DFT results

Task: estimate the r2SCAN result for GaAlP2 (space group P-4m2).
Answer: cell parameter a 3.863 Å and c 5.458 Å

Q: What does PBEsol give for an Al atom occupying a Si lattice site (site 1 of 2) in 4H-carborundum (1/16 substitution)?
A: The cell parameter a is 3.086 Å, the c is 10.14 Å, the ⟨d⟩ from the doped site to its 4 NNs is 1.976 Å and the per-atom volume change ΔV/V0 is 0.992 %.

Task: estimate the r2SCAN result for PtSn4 (space group Ccce, #68).
Answer: cell parameter a 6.482 Å, lattice parameter b 11.51 Å, c 6.431 Å, ρ_calc 9.272 g/cm^3, mean distance to the closest neighbouring atom 2.799 Å and separation of the closest pair of atoms 2.799 Å
Experimentally, PtSn4 (Ccce) has a = 6.418, b = 11.366, c = 6.384 Å (orthorhombic PtSn4, Ccce setting, diffraction refinement, on the paper's own axes).

Q: What does PBEsol give for CoNiSi2 (space group Pmm2, #25)?
A: The cell parameter a is 2.866 Å, the lattice parameter b is 3.290 Å and the c is 4.705 Å.

Task: estimate the r2SCAN result for AgAuF4 (silver tetrafluoroaurate) (space group Fmmm, #69).
Answer: cell parameter a 8.066 Å, lattice parameter b 8.067 Å and c 10.77 Å

Task: estimate the PBEsol result for a vanadium atom occupying a Fe lattice site (6-fold site) in Fe3Co3O8 (space group R-3m, #166) (1/6 substitution) (remark: doubtful).
Answer: cell parameter a 5.726 Å, c 13.89 Å, ⟨d⟩ from the doped site to its 6 NNs 1.955 Å and per-atom volume change ΔV/V0 1.116 %

Q: What does PBEsol give for Ag substituting for Hg (next to 4 S) in HgZnSTe (space group P3m1) (1 in 8)?
A: The cell parameter a is 4.202 Å, the c is 13.79 Å, the ⟨d⟩ from the doped site to its 4 NNs is 2.495 Å and the per-atom volume change ΔV/V0 is -1.145 %.

Q: What does PBEsol give for ZrTiInC (space group P-6m2, #187)?
A: The cell parameter a is 3.224 Å and the c is 14.51 Å.

Q: What does PBE give for a sheet of Zr2S2TeSe?
A: The cell parameter a is 3.780 Å, the mean distance to the closest neighbouring atom is 2.642 Å, the thickness d from the bottommost to the topmost atom is 3.288 Å, the Se–neighbour distance averaged over the 3 closest atoms is 2.709 Å and the Te–neighbour distance averaged over the 3 closest atoms is 2.932 Å.

Task: estimate the PBEsol result for Ge substituting for In in Sc2InGaO6 (space group R3) (1 in 4).
Answer: cell parameter a 5.265 Å, c 14.13 Å, ⟨d⟩ from the doped site to its 6 NNs 2.121 Å and per-atom volume change ΔV/V0 -0.674 %

Task: estimate the PBEsol result for Pb at a substitutional site in rhombohedral elemental antimony (space group R-3m, #166) (1/32 substitution).
Answer: cell parameter a 4.315 Å, c 11.14 Å, ⟨d⟩ from the doped site to its 6 NNs 3.139 Å and per-atom volume change ΔV/V0 -0.131 %

Q: What does PBEsol give for B substituting for Si (site 5 of 11) in PbSi11 (space group P3m1) (1 in 44)?
A: The cell parameter a is 3.876 Å, the c is 19.30 Å, the ⟨d⟩ from the doped site to its 4 NNs is 2.104 Å and the per-atom volume change ΔV/V0 is -1.743 %.

Q: What does r2SCAN give for a B atom occupying a Si lattice site (site 1 of 2) in GeSi3O8 (space group Cmmm, #65) (1/6 substitution)?
A: The cell parameter a is 6.029 Å, the lattice parameter b is 6.004 Å, the c is 5.469 Å, the ⟨d⟩ from the doped site to its 6 NNs is 1.892 Å and the per-atom volume change ΔV/V0 is 0.977 %.

Q: What does PBEsol give for an Al atom occupying a Sn lattice site in SnSi5C6 (space group Cm, #8) (1/4 substitution)?
A: The cell parameter a is 16.40 Å, the lattice parameter b is 3.125 Å, the c is 5.472 Å, the ⟨d⟩ from the doped site to its 4 NNs is 1.974 Å and the per-atom volume change ΔV/V0 is -1.403 %.

Q: What does PBE give for a Cu atom occupying a Zn lattice site in ZnSnPAs (space group Pmm2, #25) (1/8 substitution)?
A: The cell parameter a is 4.101 Å, the lattice parameter b is 4.121 Å, the c is 5.791 Å, the ⟨d⟩ from the doped site to its 4 NNs is 2.348 Å and the per-atom volume change ΔV/V0 is -0.988 %.

Q: What does PBE give for a B atom occupying a C lattice site (site 1 of 2) in Nb3W2C2N3 (space group P3m1, #156) (with 12.5% boron)?
A: The cell parameter a is 2.951 Å, the c is 14.41 Å, the ⟨d⟩ from the doped site to its 6 NNs is 2.238 Å and the per-atom volume change ΔV/V0 is 0.389 %.

Q: What does PBE give for an In atom occupying a Zn lattice site in MgZnO2 (space group P4/mmm, #123) (with 10% indium)?
A: The cell parameter a is 3.071 Å, the c is 4.336 Å, the ⟨d⟩ from the doped site to its 6 NNs is 2.202 Å and the per-atom volume change ΔV/V0 is 3.140 %.

Task: estimate the PBEsol result for InGa5P3As3 (space group Cm).
Answer: cell parameter a 13.19 Å, lattice parameter b 3.965 Å, c 11.25 Å and conventional unit cell angle β 115.2 deg

Q: What does PBE give for Ge (germanium)?
A: The cell parameter a is 5.759 Å, the ρ_calc is 5.051 g/cm^3, the mean distance to the closest neighbouring atom is 2.494 Å and the Ge–neighbour distance averaged over the 4 closest atoms is 2.494 Å.
As measured, Ge (Fd-3m) has a = 5.66 Å (298 K) and a density of 5.323 g/cm³ (at STP).

Task: estimate the PBE result for Ge2STe (space group Cm).
Answer: cell parameter a 7.470 Å, lattice parameter b 4.030 Å, c 6.891 Å, ρ_calc 5.155 g/cm^3, mean distance to the closest neighbouring atom 2.601 Å and conventional unit cell angle β 108.7 deg

Q: What does PBE give for a Bi atom occupying a Sn lattice site in SnSi2Ge3 (space group I-4m2, #119) (1/5 substitution)?
A: The cell parameter a is 4.121 Å, the c is 17.55 Å, the ⟨d⟩ from the doped site to its 4 NNs is 2.745 Å and the per-atom volume change ΔV/V0 is 1.679 %.

Q: What does PBE give for YSc2InN4 (space group I-4m2)?
A: The cell parameter a is 4.679 Å and the c is 9.338 Å.

Task: estimate the r2SCAN+rVV10 result for ZrMoSe4 (space group P-6m2, #187).
Answer: cell parameter a 3.499 Å and c 13.00 Å

Task: estimate the PBEsol result for an Ag atom occupying a Pt lattice site in Li2PtH4 (space group I4/mmm, #139) (1/4 substitution).
Answer: cell parameter a 4.769 Å, c 5.687 Å, ⟨d⟩ from the doped site to its 4 NNs 1.689 Å and per-atom volume change ΔV/V0 -0.112 %